Simulation summary

PBEsol gives Ba2La2NaAgS6 (space group Amm2) a hole mass (harmonic mean over directions) of 1.304 m_e and a highest zone-centre vibration of the computed cell of 309.5 cm⁻¹.
LDA gives HfNbC2 (space group R-3m) a volume of 11.4 Å³/atom.
In experiments on AgPS3 (C2/m), the volume is 21.13 Å³/atom (diffraction). PBEsol predicts that AgPS3 (space group Immm) has a volume of 23.4 Å³/atom.
HSE06 predicts that Mg3CdSe4 (space group P-4m2) (remark: without LO-TO splitting) has a highest zone-center phonon of 324 cm-1.
r²SCAN+rVV10 gives Tl4Cu3AgS4 (space group I-42m) a volume of 21.1 Å³/atom.
MACE-MPA-0 (machine-learned potential) predicts that NaScTiPbO6 (space group R3) has an elastic Debye temperature of 458.8 K.
r²SCAN+D3(BJ) predicts that MgSnBr6 (space group R-3) (+1.5% biaxial strain in the (0001) plane) has a volume of 28.7 Å³/atom.
HSEsol gives TiV4W (space group F-43m) (-2% biaxial strain in the (001) plane) a density of states within about 0.2 eV of the Fermi level of 1.039 states/eV per atom, an energy relative to the unstrained cell of 8.328 meV/atom and a mean in-plane stress, positive in tension of -5.991 GPa.
HSE06 gives Ba2AlSbO6 (space group Fm-3m) a calculated smallest direct gap of 3.426 eV, a shear modulus (Hill average) of 101.3 GPa, a Young's modulus (Hill average) of 252.6 GPa, an elastic constant C11 of 246.4 GPa, an elastic constant C12 of 126.0 GPa and an elastic constant C44 of 143.6 GPa.
r²SCAN gives ZnIn2S2Te2 (space group P1) a volume of 29.2 Å³/atom.
PBEsol gives Zn6SSe2Te3 (space group P3m1) a formation energy of -0.51 eV/atom.
PBEsol predicts that SrPbCl4 (space group P4/mmm) has a hole mass (harmonic mean over directions) of 1.277 m_e, a shear modulus (Hill average) of 13.80 GPa, a Young's modulus (Hill average) of 37.17 GPa, an elastic constant C11 of 57.96 GPa and an elastic constant C12 of 39.27 GPa.
r²SCAN gives Al6N2P3As (space group P3m1) a lowest optical phonon at the zone centre (negative if imaginary) of 57.90 cm⁻¹.
HSE06 gives OsTlOCl4 (space group C2/m) (+3% biaxial strain in the (100) plane, other dimensions held) a density of states within about 0.2 eV of the Fermi level of 0.328 states/eV per atom.
WC predicts that RhNiMgIn (space group Pmmm) (remark: doubtful: it includes the strain energy of another functional's geometry) has an energy of mixing from RhNiMg2 and RhNiIn2 in the P4/mmm structure of -85.70 meV/atom.
SCAN+rVV10 gives Ba2CdO3 (space group Immm) a calculated smallest direct gap of 2.279 eV.
SevenNet-l3i5+D3(BJ) (machine-learned potential) predicts that ordered TiSi0.5Ge0.5O4 (space group I-4m2) has a volume of 10.2 Å³/atom.
vdW-DF-C09 predicts that MgLaAu2Zn2 (space group P-3m1) has a formation energy of -0.53 eV/atom.
PET-OMAD-S (machine-learned potential) predicts that PbGe (space group Imm2) has a volume of 31.5 Å³/atom.
MACE-MPA-0+D3(BJ) (machine-learned potential) gives BeCdGeO4 (space group I-4) a bulk modulus of 95 GPa.
LDA predicts that MgMnPt2 (space group Pmmm) (at 4.5 GPa) has a calculated band gap of 0.00 eV.
HSE06 predicts that ordered Sn0.5Ge2.5Pb (space group R3m) has a volume of 29.3 Å³/atom.
TM predicts that Ta2NbWSe6 (space group R3) has a volume of 19.9 Å³/atom.
r²SCAN+D3(BJ) gives InSbSTe2 (space group C2/m) a highest zone-centre vibration of the computed cell of 242.4 cm⁻¹.
PBEsol+D3(BJ) predicts that ordered Mg0.75Zn0.25Se (space group P-43m) has an electron effective mass of 0.16 m_e.
HSE06 gives Ti2Hf3WC3 (space group P3m1) a volume of 14.6 Å³/atom.
TASK gives ordered Cs0.75Rb0.25AsH (space group P1) an electron effective mass of 0.82 m_e.
PBEsol gives Ag4LaY (space group F-43m) (remark: without LO-TO splitting) a highest zone-center phonon of 199 cm-1.
MACE-MPA-0 (machine-learned potential) predicts that CsMg4PAs2 (space group P4/mmm) (+2% biaxial strain in the (100) plane) (remark: without LO-TO splitting) has a highest zone-center phonon of 281 cm-1.
LDA predicts that LaRu2Zn2C (space group P4/mmm) has a density of states within about 0.2 eV of the Fermi level of 0.520 states/eV per atom.
r²SCAN gives Ag2B (space group Pnnm) (remark: doubtful: it relaxed to a cell whose proportions differ from the given one's by over 8%) a volume of 15.2 Å³/atom.
LDA gives GaSb3Se3Te3 (space group Pm) a volume of 27.1 Å³/atom.